{"formula": "C", "sg": "Fd-3m", "case": "(111) surface, 12.3 Å film, hydrogen-capped", "xc": "DFT-PBEsol", "electron affinity [eV]": 0.79}
{"formula": "calcite (CaCO3)", "case": "neutral vacant Ca site (Va_Ca), 40-atom simulation cell", "xc": "DFT (LDA)", "total spin moment ms of the cell [μ_B]": 1.993, "max. atomic spin moment ms [μ_B]": 0.096}
{"formula": "Zn5S3Se2", "sg": "C2", "case": "(100) surface, 4.3 Å film", "xc": "DFT-PBEsol", "ionisation energy [eV]": 6.13}
{"formula": "HfO2(010)", "sg": "No. 29", "case": "5.1 Å thick", "xc": "HSE06@PBE", "ionisation energy [eV]": 8.39}
{"formula": "TiNbSi4", "sg": "No. 22", "xc": "DFT-PBEsol", "unit-cell parameter a [Å]": 4.790, "lattice parameter b [Å]": 8.255, "c [Å]": 8.577}
{"formula": "Mn2SbPSe6", "sg": "No. 146", "case": "free-standing 2D crystal, thickness of 2 layers", "xc": "DFT-PBEsol", "remark": "doubtful", "E_vac − EF [eV]": 4.62}
{"formula": "NbIr3", "case": "(111) film, about 9 Å thick, with Co for the outermost Ir", "xc": "DFT-PBE", "calculated band gap [eV]": 0.00}
{"formula": "MnPtS4", "sg": "No. 10", "xc": "LDA (VWN)+U", "max. atomic spin moment ms [μ_B]": 3.474}
{"formula": "ceria (CeO2)", "sg": "Fm-3m", "case": "(111) surface, 6.3 Å film", "observed": "bulk CeO2 (cubic fluorite, Fm-3m): smallest direct gap 3.27 eV (powder, UV-vis absorption)", "xc": "DFT-PBE", "calculated smallest direct gap [eV]": 1.829}
{"formula": "TiMo5", "sg": "No. 123", "xc": "DFT-PBE", "DOS within ~0.4 eV of EF [states/eV per atom]": 0.638}
{"formula": "MnP2GeSe6", "case": "neutral vacant Se site (Va_Se) in a sheet, 30-atom simulation cell", "xc": "hybrid DFT (HSE06)", "electron affinity [eV]": 3.93}
{"formula": "LaIr2", "sg": "No. 227", "case": "neutral vacant La site (Va_La), 24-atom simulation cell", "xc": "DFT (r2SCAN)", "remark": "doubtful: the average over energy may be far from the value at the Fermi level itself, and can even change the other way", "DOS within ~0.4 eV of EF [states/eV per atom]": 0.706}